DFT results

## NbRu2Al [P4/mmm, no. 123], P4/mmm ordering, 33% unlike pairs
DFT (PBEsol) results
calculated energy gap: 0.00 eV

## Mn6C2O [P-421m, no. 113]
HSE12 results
calculated energy gap: 0.00 eV

## Ba3Mg4Zn2Sb6 [P31m, no. 157], uniaxially strained by -0.8% along [11-20]
M06-SX results
calculated energy gap: 1.06 eV

## Hg3BeS2Se2 [Cmm2, no. 35]
revM11 results
calculated energy gap: 5.60 eV

## Cr3AgSe8 [C2/m], spins ferromagnetic
hybrid DFT (HSE06) results
calculated energy gap: 0.00 eV

## Ti3S [P6322], on the lattice of Zr3S
PBEsol+DMFT results
calculated energy gap: 0.00 eV
measured: unstrained Ti3S (phase not stated): band gap = 0 eV (metallic, no gap)

## B6As5Sb [Pm], -3% biaxial strain in the (100) plane
hybrid DFT (HSE06) results
calculated energy gap: 1.13 eV

## CuMoSe4 [P-1, no. 2], P-1 ordering, 67% unlike pairs
DFT (r2SCAN) results
calculated energy gap: 0.00 eV

## Mg4PdZn2 [R-3m], on the lattice of Mg4PdAu2
hybrid DFT (HSE06) results
calculated energy gap: 0.00 eV

## InGaAlSb3 [Cm, no. 8], +3% strain along the [001] axis, no transverse cell relaxation
r2SCAN+D3(BJ)-ATM results
calculated energy gap: 0.45 eV

## ZnSnSb2 [I-42d], -2% biaxial strain in the (110) plane
DFT (PBEsol) results
calculated energy gap: 0.00 eV
measured: unstrained ZnSnSb2 (I-42d): band gap = 0.4 eV

## Sc2MnVO6 [R3, no. 146]
hybrid DFT (HSE06) results
calculated energy gap: 0.00 eV

## La2Rh4CoAs3 [P-4m2, no. 115]
PBEsol+DMFT results
calculated energy gap: 0.00 eV

## In2VF6 [C2/m, no. 12], ferromagnetic (110) planes stacked antiferromagnetically
PBE0 results
calculated energy gap: 1.23 eV

## Li4Hf2Se5S [Pm, no. 6]
DFT (r2SCAN) results
calculated energy gap: 1.23 eV

## C12H14Cl4N4O2Pt [P-1], at 3 GPa
MN15 results
calculated energy gap: 4.68 eV

## CaBiSeS [R3m]
HSE12s results
calculated energy gap: 0.00 eV

## Pt2AgNiSi4 [Pm], +3% biaxial strain in the (001) plane, other dimensions held
BLYP results
calculated energy gap: 0.00 eV

## MgPd5Al4 [P4/mmm, no. 123], (100)-plane biaxial strain: -3%
hybrid DFT (HSE06) results
calculated energy gap: 0.00 eV

## Sc2FeGe4Sn2 [I4/mmm, no. 139]
hybrid DFT (HSE06) results
calculated energy gap: 0.00 eV

## BaCaRuAlO6 [F-43m, no. 216]
SCAN results
remark: not the ground state
calculated energy gap: 0.59 eV

## CdZnSnO4 [P2/m]
HSEsol results
calculated energy gap: 2.27 eV

## BaAg2As2 [I4/mmm, no. 139]
hybrid DFT (HSE06) results
calculated energy gap: 0.00 eV

## Rb2KAs [P63/mmc, no. 194]
hybrid DFT (HSE06) results
calculated energy gap: 0.49 eV

## BaSrMg2In6 [C222, no. 21]
TM results
calculated energy gap: 0.00 eV

## Co2PtPd [Pmmm, no. 47], at the lattice parameters of Co2PtCu
PBEsol+SOC results
calculated energy gap: 0.00 eV

## Mn3Ge [P63/mmc, no. 194], at p = 16 GPa
r2SCAN+SOC results
calculated energy gap: 0.00 eV
measured: Mn3Ge (phase not stated) at ambient pressure: band gap = 0 eV (a metal, no gap)

## Hf3SnSe7Te [P3m1, no. 156], (0001)-plane biaxial strain: +0.8%
hybrid DFT (HSE06) results
calculated energy gap: 0.00 eV

## Al2Se3S2 [Cm, no. 8]
hybrid DFT (HSE06) results
calculated energy gap: 2.70 eV

## Sc2VAsO8 [I-4], -1% uniaxial strain along [001]
hybrid DFT (HSE06) results
calculated energy gap: 4.27 eV

## Zr2TiVS8 [P-3m1, no. 164], at p = 1 GPa
PBEsol+DMFT results
calculated energy gap: 0.00 eV

## LiSeO4 [P-1, no. 2]
N12-SX results
calculated energy gap: 5.29 eV